Computed values

* CdK₂P₂O₇ (C2/c), electrons in the conduction band: r2SCAN + spin-orbit coupling Seebeck coefficient at 600 K (doping 1e+18 per cm³) -500 μV/K, Seebeck coefficient at 600 K (doping 1e+19 per cm³) -304 μV/K, Seebeck coefficient at 600 K (doping 1e+20 per cm³) -129 μV/K
* AlYO₃ perovskite, at T = 600 K: r2SCAN cubic forces at classical thermal displacements percent of harmonic 16, four phonon percent of heat carrying phonons scattering 7, tunnelling percent of conductivity 17
* fcc Ni, at T = 600 K: r2SCAN cubic forces at classical thermal displacements percent of harmonic 22, four phonon percent of heat carrying phonons scattering 29, tunnelling percent of conductivity 1
* Cr₄CoMgO₈ (F-43m): r2SCAN+U and HSE06 largest longitudinal e 0.15 C/m², largest longitudinal d 0.8 pC/N, largest shear d 1.4 pC/N, size of hydrostatic d 0.0 pC/N, largest longitudinal g 9.9 mV m/N, largest thickness coupling k2 0.1 %
* CaBi2F12 (P-1): r2SCAN+rVV10 mean phonon frequency (Ca) 223 cm-1, mean phonon frequency (Bi) 148 cm-1, mean phonon frequency (F) 287 cm-1
* Ca[B(OH)4]2·2H2O (P2/c), electrons: HSE06 + spin-orbit coupling Seebeck coefficient at 600 K (doping 1e+18 per cm³) -506 μV/K, Seebeck coefficient at 600 K (doping 1e+19 per cm³) -310 μV/K, Seebeck coefficient at 600 K (doping 1e+20 per cm³) -133 μV/K
* BeP2 (P21/c), electrons: r2SCAN + spin-orbit coupling highest power factor over relaxation time (300 K) 9.9 ×10¹⁰ W/(m K² s), highest power factor over relaxation time (600 K) 26 ×10¹⁰ W/(m K² s), highest power factor over relaxation time (900 K) 47 ×10¹⁰ W/(m K² s)
* Ba2Hf7O16 (R-3): r2SCAN (remark: without LO-TO splitting) highest zone-center phonon 772 cm-1
* GaCr₂V (Ama2), at T = 600 K: r2SCAN (remark: metallic, and in good metals electrons carry most of the heat; the lattice part leaves out scattering by electrons, so may be too high) lattice thermal conductivity within one 100 nm grain (a) 7.8 W/(m K), lattice thermal conductivity within one 100 nm grain (b) 6.5 W/(m K), lattice thermal conductivity within one 100 nm grain (c) 6.5 W/(m K)
* BiSr₄AsO (I4mm), at T = 600 K: r2SCAN+rVV10 lattice thermal conductivity (a) 1.1 W/(m K), lattice thermal conductivity (b) 1.1 W/(m K), lattice thermal conductivity (c) 0.80 W/(m K)
* Sn₃MgCa₂Te₆ (C2/m): r2SCAN+rVV10 isochoric specific heat at 298 K 0.239 J/(g K)
* MoBaO₃ (P4/mmm): r2SCAN+U magnetic moment 0.0 μB/atom
* AlTiN2 (P4/mmm): r2SCAN strongest Raman line efficiency 0 ×10⁻⁹ per cm per sr, total Raman efficiency 0 ×10⁻⁹ per cm per sr
* MnCsCl₃ (R-3m), at T = 300 K: r2SCAN+U+rVV10 lattice thermal conductivity 0.79 W/(m K), isotopically pure lattice thermal conductivity 0.80 W/(m K), lattice thermal conductivity in 100 nm grains 0.71 W/(m K), lattice thermal diffusivity 0.55 mm²/s, isochoric heat capacity 1.45 MJ/(m³ K), heat capacity weighted anharmonic linewidth percent of frequency 6.2
* KYW2O8 (C2/c): HSE06 electronic permittivity 3.83, refractive index 1.96, birefringence 0.070, reflectance below the gap 0.105, electronic polarisability 18.3 Å³ per formula unit [observed: refractive index = 2.053 (at 1060 nm, greatest principal value, Sellmeier fit to minimum-deviation measurements)]
* VSr₂S₄ (P2₁/m): r2SCAN+rVV10 (remark: without LO-TO splitting) highest zone-center phonon 468 cm-1
* Cd₂P₃Cl (C2/c), p-type conduction: HSE06 + spin-orbit coupling Seebeck coefficient at 900 K (doping 1e+18 per cm³) 653 μV/K, Seebeck coefficient at 900 K (doping 1e+19 per cm³) 455 μV/K, Seebeck coefficient at 900 K (doping 1e+20 per cm³) 265 μV/K, Seebeck coefficient at 900 K (doping 1e+21 per cm³) 109 μV/K
* NiCs₂O₂ (I4/mmm): r2SCAN+U+rVV10 (remark: without LO-TO splitting) highest zone-center phonon 837 cm-1
* NiAs-type RhTe: r2SCAN mean phonon frequency (Rh) 116 cm-1, mean phonon frequency (Te) 126 cm-1
* ScI₃O₉ (R-3): r2SCAN+rVV10 (remark: without LO-TO splitting) highest zone-center phonon 860 cm-1
* YBi2O4Br (P4/mmm): r2SCAN mean on site force constant (Y) 186 N/m, mean on site force constant (Bi) 216 N/m, mean on site force constant (O) 155 N/m, mean on site force constant (Br) 36 N/m
* monoclinic ZnAs₂: r2SCAN rms displacement along one axis (Zn, 0 K) 4.7 pm, rms displacement along one axis (Zn, 300 K) 10.4 pm, rms displacement along one axis (As, 0 K) 4.1 pm, rms displacement along one axis (As, 300 K) 9.1 pm
* FeCo₂GeO₆ (R3): r2SCAN+U and HSE06 elastic constant (C15) -1.3 GPa
* AlGaMgTeSe₃ (P1): r2SCAN (remark: signs depend on the cell's orientation) second-harmonic coefficient (d14) -24.3 pm/V, second-harmonic coefficient (d11) -6.82 pm/V, second-harmonic coefficient (d13) -6.21 pm/V, second-harmonic coefficient (d32) -5.35 pm/V, second-harmonic coefficient (d23) 4.96 pm/V, second-harmonic coefficient (d33) -3.47 pm/V
* CuAsO₄ (C2/m), at T = 300 K: r2SCAN+rVV10 cubic forces at classical thermal displacements percent of harmonic 13, four phonon percent of heat carrying phonons scattering 5, tunnelling percent of conductivity 0.00
* MgCuLaSe₃ (P2₁/m), at T = 300 K: r2SCAN cubic forces at classical thermal displacements percent of harmonic 21, four phonon percent of heat carrying phonons scattering 7, tunnelling percent of conductivity 10
* wurtz-stannite SnMnAg₂S₄: r2SCAN rms displacement along one axis at 0 K (Ag) 0.057 Å, rms displacement along one axis at 0 K (Mn) 0.053 Å, rms displacement along one axis at 0 K (Sn) 0.041 Å, rms displacement along one axis at 0 K (S) 0.056 Å
* Sr2CaSb2 (P-3m1): r2SCAN+rVV10 and r2SCAN mean longitudinal polar phonon 20 meV
* CoCa₅O₆ (C2/m): r2SCAN+U (remark: without LO-TO splitting) highest zone-center phonon 499 cm-1
* ThBa₃Se₇ (Imm2): HSE06 + spin-orbit coupling undoped conductivity over relaxation time (900 K) 0.00041 ×10¹⁸ per Ω m s
* ScTiCu4In2 (P4/mmm): r2SCAN resistivity rise at 300 K 0.36 % per K, resistivity at 77 K 2.6 μΩ cm, resistivity of 8nm wire along best of three axes at 300 K 26 μΩ cm, current weighted mean free path at 300 K 12 nm, Drude lifetime at 300 K 20 fs, electronic thermal conductivity by Wiedemann Franz at 300 K 49 W/(m K)
* α-Gd₂Si₂O₇, at T = 600 K: r2SCAN lattice thermal conductivity within one 100 nm grain (a) 1.2 W/(m K), lattice thermal conductivity within one 100 nm grain (b) 1.2 W/(m K), lattice thermal conductivity within one 100 nm grain (c) 1.1 W/(m K)